Simulation summary

Ta3Ru8Al (R3m) by DFT (PBEsol) -> mass density 12.71 g cm⁻³, avg. NN distance r_NN 2.640 Å, lattice parameter a 5.037 Å, lattice constant c 24.58 Å, ⟨d⟩ from the Ta site to its 16 NNs 2.984 Å
L12 LuAl3 (Pm-3m), +2% biaxial strain in the (001) plane by DFT (PBEsol) -> mass density 5.714 g cm⁻³, avg. NN distance r_NN 2.959 Å, shortest Lu–neighbor distance in the first coordination shell 2.959 Å, maximum distance from Lu to its first-shell neighbors 3.004 Å, strain perpendicular to the (001) plane -1.040 %
tetragonal Pb2TaSnO6 (P4/mmm) by DFT-LDA -> mass density 10.14 g cm⁻³, avg. NN distance r_NN 2.166 Å, lattice parameter a 5.731 Å, lattice constant c 4.041 Å, ⟨d⟩ from the Pb site to its 12 NNs 2.863 Å
Ta2Zr2C3Si (R3m) by DFT-LDA -> mass density 9.646 g cm⁻³, avg. NN distance r_NN 2.281 Å, lattice parameter a 3.209 Å, lattice constant c 35.24 Å, Zr-site bond distance averaged over the first neighbor shell 2.287 Å
BaPt2 (Fd-3m) by DFT (PBEsol) -> mass density 14.25 g cm⁻³, avg. NN distance r_NN 2.951 Å, lattice parameter a 7.892 Å, ⟨d⟩ from the Pt site to its 6 NNs 2.790 Å [experimental value: a = 7.92 Å (C15 Cu2Mg type)]
GaAl3N4 (Cm), Cm order with 46% unlike pairs by DFT (PBEsol) -> mass density 4.014 g cm⁻³, avg. NN distance r_NN 1.897 Å, lattice parameter a 10.09 Å, unit-cell parameter b 6.258 Å, lattice constant c 7.402 Å, conventional unit cell angle β 132.9 °
tetragonal In2CH2 (I-4m2) by r2SCAN meta-GGA -> mass density 4.404 g cm⁻³, avg. NN distance r_NN 2.035 Å, lattice parameter a 4.095 Å, lattice constant c 10.96 Å, ⟨d⟩ from the In site to its 5 NNs 2.148 Å
rhombohedral Li2TaPO6 (R-3) by DFT (PBE) -> mass density 5.859 g cm⁻³, avg. NN distance r_NN 1.802 Å, lattice parameter a 4.934 Å, lattice constant c 12.98 Å, ⟨d⟩ from the P site to its 6 NNs 1.721 Å
orthorhombic WMoSe6 (Amm2) by rev-vdW-DF2 -> mass density 6.383 g cm⁻³, avg. NN distance r_NN 2.402 Å, lattice parameter a 4.910 Å, unit-cell parameter b 4.834 Å, lattice constant c 16.52 Å, Se-site bond distance averaged over the first neighbor shell 2.481 Å
hexagonal Sc4LiPb (P-6m2) by DFT (PBEsol) -> mass density 4.843 g cm⁻³, avg. NN distance r_NN 2.958 Å, lattice parameter a 4.979 Å, lattice constant c 6.290 Å, ⟨d⟩ from the Li site to its 11 NNs 3.141 Å
trigonal ReTe2 (P-3m1) by rev-vdW-DF2 -> mass density 9.654 g cm⁻³, avg. NN distance r_NN 2.712 Å, lattice parameter a 3.770 Å, lattice constant c 6.168 Å, shortest interatomic distance involving Re 2.712 Å [experimental value: ReTe2 (orthorhombic, Pbca): density 9.712 g/cm³ (calculated from lattice constants)]
Gd2CuO4 (I4/mmm) by DFT (PBEsol) -> mass density 8.372 g cm⁻³, avg. NN distance r_NN 2.118 Å, lattice parameter a 3.858 Å, lattice constant c 11.78 Å, ⟨d⟩ from the Gd site to its 8 NNs 2.438 Å [experimental value: a = 3.89, c = 11.8 Å (diffraction)]
Janus SnSSe (P3m1) by PBE+D3(BJ) -> mass density 5.291 g cm⁻³, avg. NN distance r_NN 2.643 Å, lattice parameter a 3.754 Å, lattice constant c 5.909 Å, ⟨d⟩ from the Sn site to its 6 NNs 2.657 Å
trigonal Tl4Au6S5 (P31m) by DFT (PBEsol) -> mass density 9.409 g cm⁻³, avg. NN distance r_NN 2.532 Å, lattice parameter a 9.888 Å, lattice constant c 4.501 Å, Tl-site bond distance averaged over the first neighbor shell 3.541 Å
monoclinic ScSbS3 (C2/m) by PBE+D3(BJ) -> mass density 4.196 g cm⁻³, avg. NN distance r_NN 2.554 Å, lattice parameter a 13.18 Å, unit-cell parameter b 3.579 Å, lattice constant c 8.830 Å, conventional unit cell angle β 91.70 °
trigonal Zn3Se2Te (P3m1) by DFT (PBEsol) -> mass density 5.502 g cm⁻³, avg. NN distance r_NN 2.471 Å, lattice parameter a 4.083 Å, lattice constant c 20.14 Å, ⟨d⟩ from the Zn site to its 4 NNs 2.508 Å
α-Ti by DFT (PBEsol) -> mass density 4.766 g cm⁻³, avg. NN distance r_NN 2.838 Å, lattice parameter a 2.898 Å, lattice constant c 4.585 Å, ⟨d⟩ from the Ti site to its 12 NNs 2.868 Å [experimental value: density 4.5 g/cm³ (α, hexagonal), a = 2.95, c = 4.688 Å (A3 (hcp))]
rhombohedral Hf2ZrSnO8 (R3m) by r2SCAN meta-GGA -> mass density 8.852 g cm⁻³, avg. NN distance r_NN 2.188 Å, lattice parameter a 3.563 Å, lattice constant c 35.56 Å, ⟨d⟩ from the Sn site to its 8 NNs 2.197 Å
Mg3BIn (Pm-3m) by DFT (PBE) -> mass density 3.285 g cm⁻³, avg. NN distance r_NN 2.516 Å, lattice parameter a 4.647 Å, ⟨d⟩ from the Mg site to its 2 NNs 2.324 Å
tetragonal MnRuPtNi9 (P4mm) by DFT (PBEsol) -> mass density 10.87 g cm⁻³, avg. NN distance r_NN 2.481 Å, lattice parameter a 3.548 Å, lattice constant c 10.67 Å, ⟨d⟩ from the Ru site to its 12 NNs 2.499 Å
hexagonal HfVS4 (P-6m2) by PBE+D3(BJ) -> mass density 5.227 g cm⁻³, avg. NN distance r_NN 2.456 Å, lattice parameter a 3.341 Å, lattice constant c 11.76 Å, ⟨d⟩ from the Hf site to its 6 NNs 2.510 Å
hexagonal NbMo3N4 (P-6m2), P-6m2 configuration, 6% heteroatomic pairs by r2SCAN meta-GGA -> mass density 8.886 g cm⁻³, avg. NN distance r_NN 2.186 Å, lattice parameter a 2.871 Å, lattice constant c 22.86 Å
YScO3 (R3c) by DFT (PBE) -> mass density 4.600 g cm⁻³, avg. NN distance r_NN 2.112 Å, lattice parameter a 5.591 Å, lattice constant c 14.55 Å, ⟨d⟩ from the Y site to its 6 NNs 2.303 Å [experimental value: YScO3 (perovskite, Pnma): density 4.931 g/cm³ (from unit-cell volume)]
tetragonal Mg2Pb3As3 (P4mm) by DFT (PBEsol) -> mass density 7.882 g cm⁻³, avg. NN distance r_NN 2.914 Å, lattice parameter a 5.004 Å, ⟨d⟩ from the Pb site to its 12 NNs 3.381 Å